| Crystal | Space group | Case | Theory | Average volume per atom [Å^3/atom] | experiment |
|---|---|---|---|---|---|
| Cu2NiCo | P4mm, no. 99 | biaxially strained by -1.2% in the (001) plane | LDA | 10 | - |
| Mo4Ta2NbHf | P4/mmm, no. 123 | - | PBEsol | 17 | - |
| TiCo2PtSi4 | Pm | -1% uniaxial strain along [100] | PET-OMat-S (machine-learned potential) | 14 | - |
| Ni7CoSi4 | P-3m1, no. 164 | at a pressure of 20 GPa | PBE | 10 | - |
| niobium oxytrichloride | P42/mnm, no. 136 | biaxially strained by -3.6% in the (001) plane | rev-vdW-DF2 | 21 | unstrained NbOCl3 (P42/mnm): volume 23.40 Å³/atom (diffraction) |
| Ga2InN3 | Cm, no. 8 | - | PW91 | 13 | - |
| VTa2N3 | P-6, no. 174 | biaxially strained by -0.75% in the (0001) plane | PBE | 11 | - |
| CoAu2PtSi4 | Pm, no. 6 | - | PBEsol | 15 | - |
| Mn3W2Si | P63/mmc, no. 194 | ε_[0001] = -2.4%, uniaxial | PBEsol | 12 | - |
| CsCl-type AgMg | - | - | PBEsol | 18 | volume 18.00 Å³/atom (diffraction) |
| beta-silicon carbide | - | biaxially strained by +1% in the (001) plane | GFN1-xTB (tight binding) | 11 | unstrained SiC (F-43m): volume 10.35 Å³/atom (diffraction) |
| Hg2STe | P3m1 | - | PBEsol+D3 | 29 | - |